Calculated properties

formula; space group; system; experimental value; theory; remark; result
lanthanum scandate (LaScO3); C2/m; -; LaScO3 (Pnma): band gap = 6.0 eV (onset of optical conductivity); DFT-PBEsol; -; theoretical energy gap 3.17 eV
W2CoIr3; R-3m; -; -; rVV10; "not the ground state; doubtful: it includes the strain energy of another functional's geometry"; ΔH_mix relative to WCo2 (Fd-3m) and WIr2 (Fd-3m) -83.94 meV/atom
MgZn3O4; P3m1; point defect V_Zn⁰ (site 6 of 6), 48-atom supercell; -; DFT-PBEsol; doubtful: the moment doesn't fit the electron count, so bands are partly filled on this k-mesh; "total magnetization of the cell 1.605 μB; maximum site-projected spin moment 0.323 μB"
WRh3; P63/mmc; -; volume = 14.00 Å³/atom (diffraction); DFT-PBE; -; volume 14.4 A^3/atom
hafnium germanate (HfGeO4); P2/c; -; -; DFT-PBEsol; -; "a-axis lattice constant 5.443 Å; b 5.468 Å; c-axis length 5.616 Å; calculated density 7.125 g/cc; avg. NN distance r_NN 1.923 Å; β (conventional cell) 118.5 deg"
NbWS4; Cm; two-dimensional (2D) nanosheet, thickness 1 layer; -; DFT (LDA); -; work function φ 6.13 eV
beryllium oxide (BeO); P42/mnm; (100) facet, 11.5 Å thick layer; -; WC; -; E_vac − E_VBM 6.68 eV
WSiC2; P63mc; (11-20) facet, 4.6 Å thick layer; -; DFT-PBEsol; -; "avg. NN distance r_NN 1.864 Å; vertical distance between the film's topmost and bottommost nuclei 3.258 Å; shortest interatomic distance 1.802 Å"
LiBGeO4; I-4; (100) facet, 11.3 Å thick layer; -; DFT-PBEsol; -; theoretical smallest direct gap 3.584 eV
lithium aluminum hydride (LiAlH4); Cmm2; point defect O_H (1-fold site), +0.75% equibiaxial strain parallel to (110), O doping level 6.25%; -; PW91; -; "theoretical largest energy gap near the Fermi level 3.197 eV; theoretical electronic gap between occupied and empty levels 0.000 eV"
CsInTe3; P21/c; (010) facet, 6.6 Å thick layer; -; DFT-PBEsol; -; E_vac − E_VBM 4.50 eV
Cd3ZnS3Se; Ima2; point defect In_Zn, on 1 of 4 sublattice sites; -; DFT-PBEsol; -; "a-axis lattice constant 8.222 Å; b 8.242 Å; c-axis length 11.64 Å; average distance from the impurity site to the 4 nearest atoms 2.569 Å; relative change in volume per atom 2.623 %"
K2PtH4; I4/mmm; (100) surface, 5.7 Å film; -; DFT-PBEsol; -; EA 1.80 eV
ZrGeTe4; Cmc21; neutral Te vacancy (site 1 of 4), 36-atom cell, from the pure elements; -; PW91; doubtful: it includes the strain energy of another functional's geometry; defect formation energy 0.53 eV
GeBi2Se4; R3m; -; -; rVV10; doubtful: it includes the strain energy of another functional's geometry; ΔH_f -0.31 eV per atom
NiAs; Cm; -; -; DFT (r2SCAN); -; N(E) within ~0.4 eV of E_F 0.486 states/eV per atom